A15 V3Al; DFT-PBE; volume 14 Å^3/atom
Ge5 N8 Si1 [R-3m, rhombohedral]; PET-OMat-S+D3(BJ) (machine-learned potential); heat of formation -0.3 eV/atom
Mo3ReS8 [Pmm2], -0.8% biaxial strain in the (010) plane; r2SCAN+D3(BJ); volume 18 Å^3/atom
In1 O4 Sc1 Zn1 [R3m, rhombohedral]; DFT-PBEsol; bulk elastic modulus 156 GPa
B2 Co3 Gd1 [P6/mmm, hexagonal], +3% uniaxial strain along [0001]; DFT-PBEsol; net magnetization 1.2 μB/atom; vs experiment: unstrained B2 Co3 Gd1 (P6/mmm): saturation moment per atom 1.08 μB
MoS2, sheet, +4.5% biaxial strain in its plane; revTPSS; effective mass of electrons 0.38 m₀
Hg4STe2Se [Pmm2]; RPBE; calculated energy gap 0.0 eV
KCoF3 [P4/mmm], -3% uniaxial strain along [100]; AM05; net magnetization 0.0 μB/atom
Br3 Li2 [R-3c, rhombohedral], at 6 GPa; DFT (LDA); calculated energy gap 0.0 eV
Se4 Sn1 Zr1 [P-3m1, trigonal], on the lattice of VSnSe4; PBE+D3(BJ); average nearest-neighbor distance ⟨dNN⟩ 2.664 angstrom; mean bond length between the Zr site and its 6 nearest neighbours 2.660 angstrom
spinel CdIn2O4; CHGNet 0.3.0 (machine-learned potential); volume 14 Å^3/atom; vs experiment: volume 13.75 Å³/atom (diffraction)
Re2 Se1 Te3 [P3m1, trigonal]; PBE+D3(BJ); N(E) within ~0.2 eV of EF 0.880 states/eV per atom; spin polarization around the Fermi energy 21.93 %; largest atomic spin magnetic moment 0.553 Bohr magnetons
Al2 Ga1 In1 N4 [P-42m, tetragonal], +4.5% biaxial strain in the (100) plane, other dimensions held; DFT (LDA); effective mass of electrons 0.18 m₀
Eu1 Pd2 Sn2 [P4/nmm, tetragonal]; DFT-r2SCAN; largest atomic spin magnetic moment 6.474 Bohr magnetons
C1 N1 Ti2 [Pmmn, orthorhombic], +0.8% uniaxial strain along [010]; GFN1-xTB (tight binding); volume 10 Å^3/atom
La2 Lu1 O6 Y1 [P3m1, trigonal], -1.5% biaxial strain in the (0001) plane; DFT-PBE (remark: doubtful); direction-averaged hole mass mh (harmonic mean) 1.274 m₀
In1 N4 Sc3 [R-3m, rhombohedral], -0.8% biaxial strain in the (0001) plane; PET-MAD-S 1.6 (machine-learned potential); volume 11 Å^3/atom
Mo3 Ta1 W4 [Cmmm, orthorhombic], +1% uniaxial strain along [010]; DFT-PBEsol; N(E) within ~0.2 eV of EF 0.462 states/eV per atom; elastic strain energy 1.620 meV/atom; applied uniaxial stress (σ > 0 for tension) 3.489 GPa
Sn1 Ti2 Zn1 [Pmmm, orthorhombic], at 1.5 GPa; r2SCAN+rVV10; N(E) within ~0.2 eV of EF 0.660 states/eV per atom; Fermi velocity averaged over the Fermi surface 3.626 10⁵ m/s
Al1 Eu1 P2 Zn1 [P2/m, monoclinic]; SevenNet-l3i5 (machine-learned potential) (remark: doubtful: it relaxed to a cell whose proportions differ from the given one's by over 8%); bulk elastic modulus 59 GPa
Cs2 O12 Sr1 V4 [P4/mmm, tetragonal]; DFT-r2SCAN; length of lattice vector a 7.928 angstrom; c-axis lattice parameter 5.629 angstrom; density 3.516 g/cc; average nearest-neighbor distance ⟨dNN⟩ 1.896 angstrom; shortest Sr–neighbor distance in the first coordination shell 2.615 angstrom; longest Sr bond length in the first coordination shell 2.615 angstrom; vs experiment: a = 7.916, c = 5.58 Å (diffraction)
PtCu3 [Pm-3m], on the lattice of PtNi3; WC; N(E) within ~0.2 eV of EF 0.443 states/eV per atom
Br1 Mn2 P1 [P3m1, trigonal]; DFT (LDA) (remark: doubtful: the cell isn't fully relaxed); heat of formation -0.1 eV/atom
Hf2 N3 Ti2 [R3m, rhombohedral]; PET-OMat-S (machine-learned potential); single-crystal elastic constant C44 64.37 GPa; Voigt-Reuss-Hill Poisson ratio ν_VRH 0.301; longitudinal wave velocity of the polycrystalline aggregate 5.782 km s⁻¹; S-wave velocity of the polycrystalline material 3.083 km s⁻¹; elastic-constant Debye temperature TD 447.0 K
NbAs2 [C2/m]; DFT-PBEsol (remark: doubtful); N(E) within ~0.2 eV of EF 0.100 states/eV per atom
Mo2 O8 Sc1 Tl1 [P-3m1, trigonal], +2.4% uniaxial strain along [0001]; DFT-PBEsol (remark: doubtful); effective mass of electrons 1.31 m₀
C15 YIr2 [Fd-3m, cubic], +0.5% biaxial strain in the (001) plane; DFT-PBE; N(E) within ~0.2 eV of EF 0.608 states/eV per atom
Cr3 O12 W1 [Pm, monoclinic]; WC (remark: doubtful: it includes the strain energy of another functional's geometry); heat of formation -1.8 eV/atom
L12 Cu3Au [Pm-3m]; DFT (LDA); heat of formation 0.0 eV/atom; vs experiment: formation enthalpy -29 kJ/mol, or -0.074 eV/atom (320 K)
Re1 S2 Se2 Sn1 [P3m1, trigonal]; WC; N(E) within ~0.4 eV of EF 0.483 states/eV per atom
Al4 Cu3 Ni1 Ti4 [Pm, monoclinic], +1.5% biaxial strain in the (001) plane; DFT (LDA); net magnetization 0.2 μB/atom
PbC [R-3m]; DFT-r2SCAN (remark: doubtful: it includes the strain energy of another functional's geometry); heat of formation 0.9 eV/atom